Task: estimate the r2SCAN result for SnTi3 (space group Cmcm).
Answer: V/N 17.8 A^3/atom

Task: estimate the HSE06 result for Hg3SeTe4Zn2 (space group Imm2).
Answer: V/N 31.4 A^3/atom

Task: estimate the PET-MAD-S 1.6+D3(BJ) (machine-learned potential) result for GeS4Se6Sn4 (space group Cm).
Answer: V/N 24.2 A^3/atom

Task: estimate the rev-vdW-DF2 result for HgS4SnZn2 (space group P-42m).
Answer: V/N 24.4 A^3/atom

Q: What does r2SCAN+rVV10 give for Cu3NiSi2Sr2 (space group P3m1)?
A: The V/N is 19.0 A^3/atom.

Task: estimate the MEAM (force field) result for Co3Fe2Ni4 (space group C2/m) (remark: doubtful: it relaxed to a cell whose proportions differ from the given one's by over 8%).
Answer: V/N 11.2 A^3/atom

Q: What does CHGNet 0.3.0 (machine-learned potential) give for F5Rb2Ti (space group Immm)?
A: The V/N is 19.5 A^3/atom.

Task: estimate the r2SCAN+SOC result for GaPtV (space group I4mm).
Answer: V/N 14.1 A^3/atom

Q: What does r2SCAN give for CaCsIO6Sr (space group R3)?
A: The V/N is 17.1 A^3/atom.

Experiment gives BaSiZn (P63/mmc) a volume of 26.90 Å³/atom (diffraction).
Q: What does PET-OMat-S (machine-learned potential) give for BaSiZn (space group P63/mmc)?
A: The V/N is 27.4 A^3/atom.

Q: What does MEAM (force field) give for Ni9W4 (space group R-3m) (remark: doubtful: it relaxed to a cell whose proportions differ from the given one's by over 8%)?
A: The V/N is 12.4 A^3/atom.

Task: estimate the rev-vdW-DF2 result for Cl2Se2Zr (space group C2/m).
Answer: V/N 24.6 A^3/atom

When Ba (Im-3m) is measured, the volume is 63.44 Å³/atom (300 K, diffraction).
Task: estimate the r2SCAN result for hcp Ba (space group P63/mmc).
Answer: V/N 66.0 A^3/atom

Q: What does PBEsol give for ordered TlBr0.8I0.2 (space group C2/m)?
A: The V/N is 36.2 A^3/atom.

Q: What does r2SCAN give for C4In3S4Sc5 (space group Cm)?
A: The V/N is 15.9 A^3/atom.

Task: estimate the r2SCAN result for In3S2Te2 (space group P-1).
Answer: V/N 26.8 A^3/atom

Q: What does r2SCAN+D3(BJ) give for PtSSe (space group P-3m1)?
A: The V/N is 19.9 A^3/atom.

Task: estimate the MACE-MPA-0+D3(BJ) (machine-learned potential) result for ordered InP0.5As0.5 (space group Pmc21).
Answer: V/N 27.2 A^3/atom

Q: What does r2SCAN give for LaPdSi (space group I41md)?
A: The V/N is 22.4 A^3/atom.

Task: estimate the PBEsol result for AgAu5CuPd (space group C2/c) (remark: doubtful: it relaxed to a cell whose proportions differ from the given one's by over 8%).
Answer: V/N 16.0 A^3/atom

Task: estimate the PBEsol result for Ag4Zr (space group Immm).
Answer: V/N 17.5 A^3/atom

Task: estimate the rVV10 result for CuSTl (space group P4/nmm).
Answer: V/N 21.6 A^3/atom

Q: What does PBEsol give for FeP2RhSr (space group I-4m2)?
A: The V/N is 17.0 A^3/atom.

Task: estimate the PBEsol result for CdHg2S3 (space group Imm2).
Answer: V/N 25.1 A^3/atom